DFT results

When tetragonal MnMoTaTi in P4mm is calculated with r²SCAN, the V/N is 15.8 A^3/atom.

We ran r²SCAN on rhombohedral Cl$_6$IrLiNa$_2$ in R3 and found that its V/N is 23.7 A^3/atom.

When Sc2HfTi3N6 in C2/m is calculated with r²SCAN, the g(E$_F$) is 0.35 per eV per atom.

We ran r²SCAN on tetragonal MgPt$_2$Ti$_2$ in P4/mbm and found that its V/N is 16.9 A^3/atom.

We ran r2SCAN+rVV10 on C8H4O4Zn in P21/c and found that its shortest H–C distance is 1.08 angstrom, its shortest C–O distance is 1.25 angstrom, its d$_{NN}$(C–C) is 1.38 angstrom and its shortest Zn–O distance is 1.93 angstrom.

We ran r²SCAN on tetragonal Ga$_8$Ni$_4$Sc in I4/mmm and found that its reflection dip wavelength λ$_{dip}$ is 610 nm and its minimum reflectance of the dip is 50 %.

We ran r²SCAN on Y2FeAuC in P4/mmm and found that its DOS(E$_F$) (with SOC) is 0.35 per eV per atom.

We ran r²SCAN on tetragonal In$_2$Ru in P4/mmm and found that its plasma frequency ω$_p$ is 5.90 eV, its v$_F$,rms is 8.22 ×10⁵ m/s, its product of electrical resistivity ρ and carrier mean free path λ is 11.8 ×10⁻¹⁶ Ω m², its lowest free-carrier plasma energy is 5.07 eV, its maximum plasma frequency is 6.28 eV and its ρλ along the most favorable axis is 10.7 ×10⁻¹⁶ Ω m².

When tetragonal Co$_2$GePt$_2$Si in P4mm is calculated with r²SCAN, the magnetic moment on the cobalt atom is 1.00 μ_B, the magnetic moment on the germanium atom is -0.06 μ_B and the magnetic moment on the silicon atom is -0.04 μ_B.

When triclinic AcAg$_5$S$_4$ in P$\bar{1}$ is calculated with r²SCAN, the calculated minimum direct band gap with spin-orbit coupling is 1.21 eV.

We ran r²SCAN on Y5SiSe4 in I4/m and found that its imaginary dielectric function ε$_2$ (interband only) at 3 eV is 5.7 and its imaginary dielectric function ε$_2$ (interband only) at 5 eV is 6.7.

We ran r2SCAN+U on triclinic Mn$_5$O$_{24}$P$_6$Sb in P1 and found that its mean Mn Bader volume is 9.4 Å3, its mean Sb Bader volume is 8.7 Å3, its mean P Bader volume is 2.8 Å3 and its mean O Bader volume is 15.4 Å3.

We ran r²SCAN on Sr3Ag2Sn4 in C2/m and found that its average QTAIM charge of Sr is 1.42 e, its average QTAIM charge of Ag is -0.67 e and its average QTAIM charge of Sn is -0.73 e.

When monoclinic Br$_6$K$_2$Te is calculated with HSE, the calculated energy gap is 2.76 eV. In the lab, it shows an optical gap of 2.17 eV (optical).

When trigonal Al$_6$CoPd$_3$ in P3m1 is calculated with r²SCAN, the V/N is 15.2 A^3/atom.

We ran r²SCAN on tetragonal Cu$_4$Ge$_3$Sr$_2$Zn in P$\bar{4}$m2 and found that its V/N is 18.3 A^3/atom.